DFT results

Calculations on BaAg2GeSe4 in I-42m (on the lattice of BaAg2SiSe4) with hybrid DFT (HSE06) yield a calculated band gap of 0.99 eV. In the lab, unstrained BaAg2GeSe4 (orthorhombic, I222) shows a band gap of 1.57 eV.
Calculations on SbAlO3 in R3m, rhombohedral with TASK yield a calculated band gap of 4.37 eV.
With MS2, we obtain for Ba2TiSnO6 in P4/mmm, tetragonal a calculated band gap of 2.18 eV.
Calculations on BaOsN3 in Pmc21, orthorhombic (cell parameters taken from BaFeN3) with hybrid DFT (HSE06) yield a calculated band gap of 0.00 eV.
Calculations on beta-UCdO4 (+0.8% axial strain in the [001] direction) with PBEsol+U+SOC yield a calculated band gap of 2.35 eV.
With v2-sregTM, we obtain for YSe (yttrium monoselenide) in Fm-3m, cubic (cell parameters taken from YS) a calculated band gap of 0.00 eV. Measurements on unstrained YSe (Fm-3m) find a band gap of 0 eV (a metal, no gap).
Calculations on Sc2ZrO in P63/mmc, hexagonal with hybrid DFT (HSE06) yield a calculated band gap of 0.00 eV.
Calculations on V4RhPt in F-43m, cubic with LDA (VWN) yield a calculated band gap of 0.00 eV.
With HSE06@PBE, we obtain for defect chalcopyrite CdAl2S4 in I-4 a calculated band gap of 3.85 eV. Experimentally, it has a band gap of 4.2 eV (tetragonal, approximate).
With hybrid DFT (HSE06), we obtain for GaInB6N8 in Pmm2, orthorhombic (under 1 GPa) a calculated band gap of 1.78 eV.
With vdW-DF, we obtain for Sr2ScAgO6 in Fm-3m a calculated band gap of 0.43 eV.
With GLLB-SC, we obtain for Sc2Se3 (scandium sesquiselenide) in Fddd, orthorhombic a calculated band gap of 1.71 eV. Measurements on it find a band gap of 2.13 eV.
Calculations on AgNCO in Cmcm, orthorhombic (under 8 GPa) with N12-SX yield a calculated band gap of 2.39 eV. Measurements on AgNCO (Cmcm) at ambient pressure find an optical gap of 4.0 eV (optical).
Calculations on C10H8As3O6Ta in C2, monoclinic with HSE06+D3 yield a calculated band gap of 2.72 eV.
With GW (G₀W₀@PBE), we obtain for TiSi (titanium monosilicide) in Cmmm, orthorhombic (+0.5% axial strain in the [001] direction) a calculated band gap of 0.00 eV. Experimentally, unstrained TiSi (Pnma) has a band gap of 0 eV (metallic, no gap).
Calculations on NaLiWO4 in I-4 with hybrid DFT (HSE06) yield a calculated band gap of 6.62 eV.